Computed values

When As2In5P3 (space group I-4m2) is calculated with HSE06, the calculated direct band gap is 0.741 eV. In experiments on As2In5P3 (alloy, F-43m), the band gap is 0.93 eV (film, 4 K, photoluminescence).